First-principles data

Q: What does GGA-PBEsol give for MnP-type platinum monogermanide (space group Pnma, orthorhombic)?
A: The V/N is 16.4 Å^3/atom.
As measured, it has a volume of 16.08 Å³/atom (diffraction).